W2Ru5Ni (space group Amm2) | MACE-MPA-0 (machine-learned potential) | V/N: 14 Å3/atom
C₇H₇ClO₄ (space group P1̄, no. 2), pressure: 2 GPa | r²SCAN+D3(BJ) | V/N: 9 Å3/atom; vs experiment: C7H7ClO4 (P-1) at ambient pressure: volume 10.36 Å³/atom (120 K, diffraction)
β-MgMoO₄, uniaxial strain ∥ [100]: +1.5% | HSE06 hybrid DFT | V/N: 13 Å3/atom; vs experiment: unstrained MgMoO4 (C2/m): volume 13.23 Å³/atom (293 K, diffraction)
MnCo₄Pd (space group P3m1, no. 156) | MACE-MPA-0 (machine-learned potential) | V/N: 12 Å3/atom
Ca4AuO5 (space group I4/m) | r2SCAN meta-GGA | V/N: 14 Å3/atom
ZrCd₂Sb (space group I4̄m2, no. 119) | r2SCAN meta-GGA | V/N: 22 Å3/atom
CaAg₆Ge₂ (space group P4/mmm, no. 123) | DFT (PBEsol) | V/N: 18 Å3/atom
Ta₄Nb₂C₃ (space group P3m1, no. 156) | PET-OMat-S (machine-learned potential) | V/N: 14 Å3/atom
Co₂Ir₃Al₄ (space group Pmmm, no. 47) | DFT (PBEsol) | V/N: 16 Å3/atom
BiTe (space group Fm3̄m, no. 225), +1.5% (001) biaxial strain | DFT (PBEsol) | V/N: 33 Å3/atom; vs experiment: unstrained BiTe (Fm-3m): volume 33.85 Å³/atom (diffraction)
AuRh₇ (space group Fm3̄m, no. 225), uniaxial strain ∥ [110]: -2.4% | r2SCAN meta-GGA | V/N: 14 Å3/atom
TiMnPd₆ (space group P4/mmm, no. 123) | r2SCAN meta-GGA | V/N: 15 Å3/atom
Mn₃P (space group Cmcm, no. 63) | MACE-MPA-0 (machine-learned potential) (remark: not the ground state) | V/N: 12 Å3/atom; vs experiment: Mn3P (I-4): volume 12.13 Å³/atom (diffraction)
ZrSnSe₂Te₂ (space group P2/m, no. 10) | rVV10 | V/N: 30 Å3/atom
Hf₆AlGaN (space group F4̄3m, no. 216) | DFT (PBEsol) | V/N: 18 Å3/atom
Ag₂ZnSnSTe₃ (space group Cm, no. 8) | r2SCAN meta-GGA | V/N: 30 Å3/atom
HfFe₅ (space group F4̄3m, no. 216), +1% (001) biaxial strain | PET-OMat-S (machine-learned potential) | V/N: 13 Å3/atom
SrTl2Se2O8 (space group R-3m) | DFT (PBEsol) | V/N: 16 Å3/atom
ZnAl₂SnO₆ (space group R3, no. 146), R3-type order, 100% pairs of dissimilar atoms | rigid-ion Morse (force field) | V/N: 10 Å3/atom
ZnIn3AsTe4 (space group P1), P1 order with 50% unlike pairs | PET-OMat-S (machine-learned potential) | V/N: 34 Å3/atom
bismuthinite (Bi2S3) (space group Pnma), +3% biaxial strain in the (100) plane | r²SCAN+D3(BJ) | V/N: 26 Å3/atom; vs experiment: unstrained Bi2S3 (Pnma): volume 25.36 Å³/atom (diffraction)
AgYPo₂ (space group P4/mmm, no. 123) | DFT (PBEsol) | V/N: 30 Å3/atom
Ag₃PS₄ (space group I4̄2m, no. 121), -3% (001) biaxial strain | SCAN+rVV10 | V/N: 21 Å3/atom; vs experiment: unstrained Ag3PS4 (Pmn21): volume 21.32 Å³/atom (diffraction)
UPd₂Si₂ (space group I4/mmm, no. 139) | mBEEF | V/N: 16 Å3/atom; vs experiment: volume 17.67 Å³/atom (diffraction)
C₈H₈N₂O₂ (space group C2/c, no. 15), pressure: 3 GPa | rVV10 | V/N: 8 Å3/atom; vs experiment: C8H8N2O2 (C2/c) at ambient pressure: volume 9.64 Å³/atom (173 K, diffraction)
C₂H₆IAs (space group Pbca, no. 61) | r²SCAN+D3(BJ)-ATM | V/N: 14 Å3/atom
ScNi₃B₂ (space group P6/mmm, no. 191) | PET-OMat-S (machine-learned potential) | V/N: 10 Å3/atom
SrCaTi4O10 (space group P1), -2% biaxial strain in the (100) plane | r2SCAN meta-GGA | V/N: 13 Å3/atom
MgMn₂NbO₆ (space group P1, no. 1) | optPBE-vdW | V/N: 11 Å3/atom
titanite-type CaGe2O5 (space group C2/c), -2.4% biaxial strain in the (100) plane | rigid-ion Morse (force field) | V/N: 11 Å3/atom; vs experiment: unstrained CaGe2O5 (P1): volume 11.28 Å³/atom (diffraction)
FeCoAl₂ (space group P4/mmm, no. 123) | DFT (PBEsol) | V/N: 11 Å3/atom
HgIn₂O₄ (space group Fd3̄m, no. 227) | DFT-LDA | V/N: 14 Å3/atom